Computed values

Crystal, Symmetry, Theory, Remark, Bulk modulus B0 [GPa], expt.
MnFeHfGe2, I-4m2, PBEsol, -, 169, -
Pd7Mo, I4/mmm, PBEsol, -, 218, -
MnZn2PN4, Amm2, PBEsol, -, 191, -
Zn4C, Pm-3m, PET-OMAD-S (machine-learned potential), -, 95, -
BaCoRhP2, I-4m2, PET-OMat-S (machine-learned potential), -, 73, -
C18H19Cl2FeN6O3S2, Cc, rVV10, "doubtful: the run may have ended in a false, metastable or unconverged electronic or spin state", 15, -
Sb2Te3, P21/m, MACE-MPA-0+D3(BJ) (machine-learned potential), doubtful: it relaxed to a cell whose proportions differ from the given one's by over 8%, 23, Sb2Te3 (R-3m): bulk modulus = 40 GPa (equation of state with B' = 4.0)
ZrNb4Co, P4/mmm, SevenNet-l3i5 (machine-learned potential), -, 142, -
Ru3Ga2B2, Cmmm, HSE06, -, 256, -
Nb3TiHf2C2, P3m1, PET-OMat-S (machine-learned potential), -, 146, -
NbV2CrN4, C2/m, MACE-MPA-0 (machine-learned potential), -, 161, -
Zr4TaC3N2, R-3m, PET-OMAD-S (machine-learned potential), -, 243, -
full-Heusler GaCo2Zr, Fm-3m, PBEsol, -, 184, -
Al4ZnAs4Se, R3m, MACE-MPA-0 (machine-learned potential), -, 78, -
Ni2CuSrF8, Cmmm, MACE-MPA-0 (machine-learned potential), -, 64, -
gallium tantalate (GaTaO4), Cmmm, PBEsol, -, 206, -
Ni3Cu7, C2/m, EAM (force field), -, 151, -
TiIr2B4, Immm, PET-OMat-S (machine-learned potential), -, 282, -
SrNi3O4, Cmmm, PBEsol, -, 91, -
SnInAg, F-43m, PET-OMat-S (machine-learned potential), -, 48, -
Fe3LiC, Pm-3m, PBEsol, -, 195, -
Au2Ba3P4, C2/m, PET-OMat-S (machine-learned potential), -, 56, -
cadmium telluride (CdTe), R-3m, rev-vdW-DF2, -, 22, "CdTe (zincblende, F-43m): bulk modulus = 42.4 GPa"
FeScSrBaO6, F-43m, r2SCAN, not the ground state, 163, -
PtFe2Co3, P3m1, PBEsol, -, 226, -
ZnCuCsSe2, Cmme, MACE-MPA-0 (machine-learned potential), -, 17, -
PbHgDy, F-43m, PBEsol, -, 52, -
yttrium fluoroselenide (YSeF), C2/m, r2SCAN+D3(BJ), -, 68, -
carbon dioxide (CO2), P42/mnm, LDA, -, 17, "CO2 (I, Pa-3): bulk modulus = 6.1 GPa"
MgHg2Be2Te5, R3m, PET-OMAD-S (machine-learned potential), -, 44, -
C5H2BrI2N, P21/c, rVV10, -, 15, -
Al8AgNi6Pt, Cmmm, PET-OMat-S (machine-learned potential), -, 152, -